Calculations on the trigonal Sr₂LaIn₅As₆ (112̄0) surface (space group No. 156) with RPBE yield an E_ads(N) from RPBE of 0.27 eV.
With DFT-r2SCAN, we obtain for the trigonal Ni₂Ga₂Ge (022̄1) surface (space group No. 164) (NM calculation) a WF of 4.50 eV.
Calculations on NiGaSb (space group F-43m) with DFT-r2SCAN yield a density of 7.85 g cm⁻³, a formation energy ΔEcp relative to the most competing phases of 80 meV per atom, a cohesion energy of 3.57 eV/atom and a DOS(EF) of 0.34 per eV per atom.
Calculations on tetragonal Ta₅PtZn₂ (space group No. 115) with DFT-r2SCAN yield a density of 15.44 g cm⁻³, a formation energy ΔEcp relative to the most competing phases of 161 meV per atom, a cohesion energy of 6.20 eV/atom and a DOS(EF) of 0.62 per eV per atom.
With DFT-r2SCAN, we obtain for rhombohedral magnesium tantalate (space group No. 146) a computed bandgap of 4.30 eV. Measurements on MgTa2O6 (P42/mnm) find a band gap of 4.28 eV (absorption edge in optical transmission).
With DFT-r2SCAN, we obtain for the H interstitial (Hᵢ) in β-magnesium silicide (remark: may include the filling of a band) a H binding energy (one added atom) of -1.13 eV.
With DFT-r2SCAN, we obtain for orthorhombic MgHfZr₄N₆ (space group No. 65) a shear modulus G of 176 GPa and a Young modulus of 427 GPa.
Calculations on NaTeO3 (space group P21/c) with r2SCAN+rVV10 yield a net magnetization of 0.00 μ_B/atom.
Calculations on monoclinic Mg₃Rh₂Cu₂CdSb₄ (space group No. 6) with r2SCAN+rVV10 yield a computed bandgap of 0.00 eV.
Calculations on Rb2K4Mg3Si3Te6Se6 (space group Cmm2) with DD-RSH-CAM yield a computed fundamental gap at the DD-RSH-CAM level of 3.16 eV.
With DFT-r2SCAN, we obtain for monoclinic NaCaLa₄Pt₆As₆ (space group No. 5) a shear modulus G of 33 GPa and a Young modulus of 90 GPa.
Calculations on trigonal CaPb₂ZnTe₂O₁₂ (space group No. 147) with DFT-HSE06 yield a computed min. direct gap of 2.89 eV and a computed Eg (with SOC) of 2.78 eV.